First-principles data

formula & space group & system & functional & remark & result & lab value \\
\hline
Pd$_{3}$Sb$_{2}$ & Ibam & - & MACE-MPA-0 (machine-learned potential) & - & bulk modulus 100 GPa & - \\
Zn$_{2}$IrSc$_{3}$ & I4/mmm & I4/mmm order with 67% unlike pairs & r2SCAN meta-GGA & - & electronic DOS in a window of about ±0.4 eV centered on the Fermi energy 0.526 states/eV per atom; energy difference ΔE with respect to the P4/mmm ordered configuration -20.25 meV/atom & - \\
TiTa$_{3}$C$_{2}$Ge$_{2}$ & P3m1 & - & r2SCAN+SOC & - & E$_{f}$ -0.65 eV/atom & - \\
AgFe$_{8}$ & I4/mmm & spins ferromagnetic & r2SCAN meta-GGA & - & E$_{f}$ 0.12 eV/atom & - \\
SnZn$_{2}$Ag$_{4}$SiO$_{8}$ & P1 & -0.8% biaxial strain in the (100) plane & evGW0@r2SCAN & - & calculated energy band gap 1.64 eV & - \\
Ir$_{2}$Nb$_{5}$Zr & P$\bar{4}$m2 & - & N12 & - & electronic DOS in a window of about ±0.2 eV centered on the Fermi energy 0.637 states/eV per atom & - \\
GdSrF$_{5}$ & P4/mmm & - & SevenNet-0+D3(BJ) (machine-learned potential) & - & E$_{f}$ -4.00 eV/atom & - \\
CuTaSi & P6$_{3}$/mmc & - & DFT (PBEsol) & - & volume per atom 13.9 A^3/atom & - \\
ZrAg$_{2}$Rb$_{2}$Se$_{4}$ & C222 & at 2 GPa & DFT (PBEsol) & - & harmonic average of the effective mass of holes over crystal directions 0.821 m_e; median energy of optical transitions 4.718 eV & - \\
Cd$_{3}$PbSeTe$_{3}$ & R3m & - & DFT (PBEsol) & - & harmonic average of the effective mass of holes over crystal directions 1.370 m_e & - \\
BiZrEr & P4/nmm & at 3 GPa & DFT (PBEsol) & - & relative volume change -4.109 % & - \\
C$_{2}$N$_{4}$O$_{4}$S$_{3}$ & C2/c & -1% biaxial strain in the (001) plane & HSE06+D3 & - & longest N–neighbour distance in the first coordination sphere 1.563 angstrom; strain along the (001) plane normal 0.573 % & - \\
Ru4CuAl5 & P4/mmm & -1.5% uniaxial strain along [100] & PET-OMAD-S (machine-learned potential) & - & volume per atom 13.0 A^3/atom & - \\
AuCuSr$_{4}$As$_{2}$ & I4mm & - & WC & - & calculated energy band gap 0.00 eV & - \\
ordered Nb$_{3}$In$_{0.5}$Ga$_{0.5}$ & Pm$\bar{3}$ & -1.2% uniaxial strain along [111] & DFT (PBEsol) & - & volume per atom 17.4 A^3/atom & - \\
C$_{23}$H$_{12}$F$_{3}$NO$_{6}$S$_{4}$ & P$\bar{1}$ & - & HSE06+D3(BJ) & doubtful: it includes the strain energy of another functional's geometry & E$_{f}$ -0.32 eV/atom & - \\
TlOsI$_{6}$ & R$\bar{3}$m & - & DFT (PBEsol) & - & E$_{f}$ -0.23 eV/atom & - \\
AgAu & I4$_{1}$/amd & started as I41/amd & HSE06 hybrid DFT & - & calculated energy band gap 0.00 eV & - \\
CdBaO$_{2}$ & P4/nmm & - & PBEsol+D3(BJ) & - & volume per atom 17.0 A^3/atom & CdBaO2 (Pnma): volume 16.86 Å³/atom (diffraction) \\
In$_{3}$Se$_{4}$ & R$\bar{3}$m & -2.4% uniaxial strain along [1-100] & rVV10 & - & electronic DOS in a window of about ±0.2 eV centered on the Fermi energy 0.188 states/eV per atom; E(ε) − E(0) 3.185 meV/atom; longitudinal stress in uniaxial tension (+) or compression (−) -1.629 GPa & - \\
PtNi$_{3}$Ti$_{3}$Sb$_{4}$ & Cm & - & r2SCAN meta-GGA & - & harmonic average of the effective mass of holes over crystal directions 0.739 m_e & - \\
In4GaP3As2 & Imm2 & +2% biaxial strain in the (001) plane, other dimensions held & DFT (PBEsol) & - & E(ε) − E(0) 8.391 meV/atom; mean in-plane stress σ$_{∥}$ (positive = tensile) 2.578 GPa & - \\
cubic Laves phase YCo2 & Fd-3m & -1.6% biaxial strain in the (111) plane & PBEsol+DMFT & - & maximum long-time d-shell magnetic moment in the paramagnetic phase 0.331 μ_B; largest instantaneous d-electron local moment 1.479 μ_B; ratio of the quasiparticle effective mass to the band mass 1.603 & - \\
FeC$_{6}$Si$_{2}$N$_{6}$ & P$\bar{3}$m1 & - & PBEsol+DMFT & - & maximum long-time d-shell magnetic moment in the paramagnetic phase 0.023 μ_B; largest instantaneous d-electron local moment 1.439 μ_B & - \\
Al$_{2}$Ga$_{2}$NAs$_{3}$ & P3m1 & - & HSE06 hybrid DFT & - & calculated energy band gap 0.00 eV & - \\
Nb$_{3}$TaNa$_{4}$N$_{8}$ & P$\bar{4}$ & - & SevenNet-l3i5 (machine-learned potential) & - & bulk modulus 69 GPa & - \\
Sc6RuSe2 & P-62m & at 6 GPa & AM05 & - & electronic DOS in a window of about ±0.2 eV centered on the Fermi energy 0.947 states/eV per atom & - \\
V$_{2}$NbP & Cmcm & - & MS1 & doubtful: it includes the strain energy of another functional's geometry & E$_{f}$ -0.72 eV/atom & - \\
MoW$_{5}$Nb & Fmm2 & +2.25% biaxial strain in the (001) plane & PET-MAD-S 1.6 (machine-learned potential) & - & volume per atom 16.6 A^3/atom & - \\
NbLa$_{2}$KO$_{6}$ & C2/m & - & MS2 & - & calculated lowest direct bandgap 4.048 eV & - \\
montroydite (mercuric oxide) & Pnma & -2.4% biaxial strain in the (010) plane, other dimensions held & ωB97X & - & calculated lowest direct bandgap 7.854 eV & - \\
cubic SrVO3 & Pm-3m & - & DFT-LDA & doubtful & net magnetization 0.04 μB/atom & - \\